Q: What does HSE03 give for trigonal scandium gallium aluminum nitride ScGaAlN3 in P3m1?
A: The calculated lowest direct band-gap energy E_dir is 3.066 eV.

Q: What does PBE0@PBE give for beta-cristobalite SiO2 in I-42d (+1% uniaxial strain along [001])?
A: The calculated lowest direct band-gap energy E_dir is 8.372 eV.
Measurements on unstrained SiO2 (P42/mnm) find an optical gap of 8.75 eV (single crystal, 290 K, optical absorption threshold).

Q: What does r2SCANh give for chromatite (CaCrO4)?
A: The calculated lowest direct band-gap energy E_dir is 3.235 eV.

Task: estimate the HSE06 result for cubic SrCl2.
Answer: calculated lowest direct band-gap energy E_dir 6.991 eV
In the lab, it shows a band gap of 7.5 eV.

Q: What does MS2 give for InI in Cmcm?
A: The calculated lowest direct band-gap energy E_dir is 1.075 eV.

Q: What does HSE06 give for rhombohedral Cd1 S1 Se1 Sn1 in R3m (on the lattice of PbSnSSe)?
A: The calculated lowest direct band-gap energy E_dir is 0.947 eV.

Q: What does LDA (VWN) give for cubic scandium gold silicide ScAuSi in F-43m?
A: The calculated lowest direct band-gap energy E_dir is 1.612 eV.

Task: estimate the PW91 result for rock-salt BaTe in Fm-3m.
Answer: calculated lowest direct band-gap energy E_dir 1.996 eV

Task: estimate the PBEsol+D3(BJ) result for tetragonal Al1 B2 N3 in I-4m2 (-1% biaxial strain in the (100) plane).
Answer: calculated lowest direct band-gap energy E_dir 3.325 eV

Task: estimate the mBJ result for zinc-blende BAs.
Answer: calculated lowest direct band-gap energy E_dir 3.791 eV
As measured, it has a smallest direct gap of 4.12 eV (298 K, ellipsometry).

Q: What does PBEsol0 give for Al2PSb in P-4m2 (-1% uniaxial strain along [100])?
A: The calculated lowest direct band-gap energy E_dir is 1.835 eV.

Task: estimate the GW (G₀W₀@PBE) result for half-Heusler TiNiSi (-1.2% uniaxial strain along [001]).
Answer: calculated lowest direct band-gap energy E_dir 2.083 eV